First-principles data

tetragonal NaHO (P4/nmm) was studied in SevenNet-l3i5+D3(BJ) (machine-learned potential), where its volume equals 10.2 Å³ per atom. Experiment gives NaHO (P21/m) a volume of 10.98 Å³/atom (diffraction).